DFT results

trigonal F₆GaNiTl (space group P312, no. 149); r²SCAN; elastic-constant Debye temperature T_D: 245.0 K
orthorhombic Ca₃CdO₄ (space group Pmmm, no. 47); r²SCAN (remark: doubtful); harmonic mean of the directional hole effective masses: 1.088 m_0
trigonal C₃MoSiZr (space group P3m1, no. 156); GGA-PBEsol; V/N: 13.0 Å³/atom
NaLiRu2Se6 (space group C2); r²SCAN; heat of formation: -0.51 eV atom⁻¹
trigonal BiPSb₂Sc₄ (space group P3̄m1, no. 164); GGA-PBEsol; D(E) averaged from about 0.2 eV below to about 0.2 eV above E_F: 0.260 states/eV per atom; Hill-averaged shear modulus G_H: 40.20 GPa; E_VRH: 102.8 GPa; C11: 112.1 GPa; C12: 50.56 GPa; C13: 62.86 GPa
trigonal C₂Ge₃Sn (space group P3m1, no. 156); PET-OMat-S (machine-learned potential); heat of formation: 0.62 eV atom⁻¹
orthorhombic Mg₄SSe₂Te (space group C222, no. 21), +1.6% axial strain in the [001] direction; HSE12s; calculated band-gap energy: 3.23 eV
orthorhombic As₃BiLa₄Mg₄O₂ (space group Amm2, no. 38); HSE; D(E) averaged from about 0.4 eV below to about 0.4 eV above E_F: 0.367 states/eV per atom
SnBi4S7 (space group Cm), -1.5% uniaxial strain along [100]; HSE; calculated band-gap energy: 0.99 eV
α-O₇V₂Zn₂ (space group C2/c, no. 15); GGA-PBEsol; V/N: 13.3 Å³/atom; vs observed: O7V2Zn2 (C2/m): volume 12.71 Å³/atom (diffraction)
monoclinic C₁₆H₆N₄O₄ (space group P2₁, no. 4), under 1.5 GPa pressure; HSE06+D3(BJ); V/N: 9.9 Å³/atom; vs observed: C16H6N4O4 (P21) at ambient pressure: volume 10.83 Å³/atom (100 K, diffraction)
Mg5Se4Te (space group R3m); PET-MAD-S 1.6 (machine-learned potential) (remark: without LO-TO splitting); highest phonon wavenumber at q = 0 (without LO–TO splitting): 329 cm-1
CsRbAg2Br6 (space group I-4m2); HSE; calculated band-gap energy: 0.00 eV
cubic FeLaO₃; r²SCAN; heat of formation: -2.71 eV atom⁻¹; vs observed: FeLaO3 (Pnma): formation enthalpy -1351 kJ/mol (compiled experimental thermochemistry)
tetragonal Ag₅Ca₄Sr (space group P4/mmm, no. 123); N12; D(E) averaged from about 0.2 eV below to about 0.2 eV above E_F: 0.717 states/eV per atom
cubic AgLaPt₄ (space group F4̄3m, no. 216); DFT-LDA; D(E) averaged from about 0.2 eV below to about 0.2 eV above E_F: 0.698 states/eV per atom